First-principles data

With PET-OMat-S (machine-learned potential), we obtain for orthorhombic As3Ga4InN2 (Imm2, No. 44) (remark: without LO-TO splitting) a highest phonon wavenumber at q = 0 (without LO–TO splitting) of 464 cm-1.
With SevenNet-l3i5 (machine-learned potential), we obtain for Hf3ZrO8 (P-4m2) (-2% biaxial strain in the (001) plane) an average volume per atom of 11.0 A^3/atom.
With DFT (r2SCAN), we obtain for Cu2GeTe3 (Immm) a DOS near EF (about ±0.2 eV) of 0.480 states/eV per atom.
Calculations on BAl2N2As (P3m1) with vdW-DF2 yield an E_f of -0.93 eV atom⁻¹.
With DFT (r2SCAN), we obtain for monoclinic ordered Si1.5Ge0.5C (Cm, No. 8) ((001) in-plane biaxial strain of +1.5%, no out-of-plane cell relaxation) a DOS near EF (about ±0.4 eV) of 0.126 states/eV per atom.
With r²SCAN+D3(BJ), we obtain for monoclinic AgCuMgZn6 (Cm, No. 8) ((010) in-plane biaxial strain of +1.5%, no out-of-plane cell relaxation) a DOS near EF (about ±0.2 eV) of 0.259 states/eV per atom.
Calculations on rhombohedral Bi4SSeTe4 (R3m, No. 160) with hybrid DFT (HSE06) yield a theoretical Eg of 0.49 eV.
With revTPSS, we obtain for trigonal C2F6Ni6Si (P-31m, No. 162) (remark: doubtful: the gap is so narrow that the bands may be crossed or inverted) a theoretical Eg of 0.03 eV.
Calculations on monoclinic K2O9Ti4 (C2/m, No. 12) (8 GPa) with hybrid DFT (HSE06) yield a theoretical Eg of 4.99 eV. In experiments on K2O9Ti4 (C2/m) at ambient pressure, the band gap is 3.54 eV (optical absorption edge).
With HSEsol, we obtain for Ba4TiSn2RuO12 (R-3m) a highest spin magnetic moment among all atomic sites of 1.538 Bohr magnetons.
With DFT-PBEsol, we obtain for La3Ni2Sn7 (Cmmm) an E_f of -0.71 eV atom⁻¹.
Calculations on Hf2SnGeO8 (Cmmm) with SG4 yield an average volume per atom of 11.6 A^3/atom.
Calculations on orthorhombic Cu2HgPbS2Se2 (Fmm2, No. 42) with PBEsol+D3(BJ) yield a DOS near EF (about ±0.2 eV) of 0.278 states/eV per atom.
With hybrid DFT (HSE06), we obtain for RbAmO2F2 (R-3m) (+1.5% biaxial strain in the (11-20) plane) a net spin moment of 0.67 μB/atom.
With DFT (r2SCAN), we obtain for rhombohedral CdSe7Zn6 (R3m, No. 160) ((0001) in-plane biaxial strain of +1.5%, no out-of-plane cell relaxation) a me* of 0.12 mₑ.
Calculations on tetragonal CoSiTa (P-42m, No. 111) with r²SCAN+rVV10 yield an average volume per atom of 14.9 A^3/atom.